Calculations on double perovskite Y2NiMnO6 with r²SCAN yield a net magnetic moment of 0.50 μB/atom. In experiments on it, the saturation moment per atom is 0.485 μB (polycrystal, magnetisation at 5 K and 5 T). Calculations on the (110) face of zircon (ZrSiO4) with r²SCAN yield a surface energy of 1.41 J/m2.